Calculations on thiourea (CH4N2S) [Pnma] (+1.2% uniaxial strain along [001]) with r²SCAN+D3(BJ) yield a cell volume per atom of 10.5 Å3/atom. In the lab, unstrained CH4N2S (Pnma) shows a volume of 11.27 Å³/atom (diffraction).
With PET-OMat-S (machine-learned potential), we obtain for BiCo2AsS2 [P21] a cell volume per atom of 16.2 Å3/atom.
Calculations on AlRuBi2O6 [R-3] with MACE-MPA-0 (machine-learned potential) yield a cell volume per atom of 12.1 Å3/atom.
Calculations on C4H6 [C2/m] ((001)-plane biaxial strain: -1.5%) with LDA yield a cell volume per atom of 7.5 Å3/atom.
With PBEsol, we obtain for Co5Mn3 [Pmm2] ((001)-plane biaxial strain: +3%) a cell volume per atom of 10.4 Å3/atom.
With PBEsol, we obtain for Hg2MgS3 [Imm2] (remark: doubtful: it relaxed to a cell whose proportions differ from the given one's by over 8%) a cell volume per atom of 24.3 Å3/atom.
Calculations on C16Co3CrNO14 [P21/m] with r²SCAN+rVV10 yield a cell volume per atom of 14.8 Å3/atom.
Calculations on Pd3MnLa2P4 [P-4m2] with SCAN+rVV10 (remark: not the ground state) yield a cell volume per atom of 17.8 Å3/atom.
Calculations on WMoSe4 [Pm] with r²SCAN+D3(BJ) yield a cell volume per atom of 20.5 Å3/atom.
With r²SCAN, we obtain for Sr2Mg5Si3 [P4mm] a cell volume per atom of 23.9 Å3/atom.
Calculations on α-molybdic oxide [Pnma] ((010)-plane biaxial strain: +2.4%) with rev-vdW-DF2 yield a cell volume per atom of 13.3 Å3/atom. As measured, unstrained MoO3 (Pnma) has a volume of 12.69 Å³/atom (diffraction).
Calculations on SnPb4S2Se3 [R-3m] ((0001)-plane biaxial strain: +2%) with CHGNet 0.3.0 (machine-learned potential) yield a cell volume per atom of 28.6 Å3/atom.
Calculations on calcium wolframate [I41/a] ((100)-plane biaxial strain: +3%) with PBEsol yield a cell volume per atom of 13.2 Å3/atom. Measurements on unstrained CaWO4 (I41/a) find a volume of 13.04 Å³/atom (298 K, diffraction).
With r²SCAN, we obtain for TiCaP2O8 [C2/m] ((100)-plane biaxial strain: +2.4%) a cell volume per atom of 12.6 Å3/atom.
With PET-OMAD-S (machine-learned potential), we obtain for Sn7S2Se2Te3 [C2/m] (uniaxial [100] strain of +1.5%) a cell volume per atom of 27.7 Å3/atom.
With PET-OMAD-S (machine-learned potential), we obtain for strontium hafnium oxide [Cmcm] (uniaxial [100] strain of +1%) a cell volume per atom of 20.7 Å3/atom.
Calculations on SnGeSi4N8 [Pm] (uniaxial [100] strain of +0.5%) with PET-MAD-S 1.6+D3(BJ) (machine-learned potential) yield a cell volume per atom of 11.5 Å3/atom.
Calculations on CuNiRu [Imm2] (at 2.5 GPa) with PBEsol yield a cell volume per atom of 11.7 Å3/atom.
With r²SCAN, we obtain for AgLi3Sr4Te4F4 [I-42m] (uniaxial [110] strain of -1%) a cell volume per atom of 22.2 Å3/atom.
Calculations on nickel diselenide [C2/m] with PET-OMAD-S (machine-learned potential) yield a cell volume per atom of 17.2 Å3/atom. Measurements on NiSe2 (Pa-3) find a volume of 17.65 Å³/atom (diffraction).
Calculations on Mg3Si2GeP6 [C2] with PBEsol yield a cell volume per atom of 21.0 Å3/atom.
With r²SCAN, we obtain for Zr2TaMoGe2 [Pmc21] a cell volume per atom of 17.9 Å3/atom.
With r²SCAN, we obtain for BiTi [P63/mmc] (NiAs-type before relaxation) a cell volume per atom of 23.9 Å3/atom.
With r²SCAN, we obtain for Ag3NbSeTe3 [Ima2] (Cm order with 42% unlike pairs) a cell volume per atom of 32.2 Å3/atom.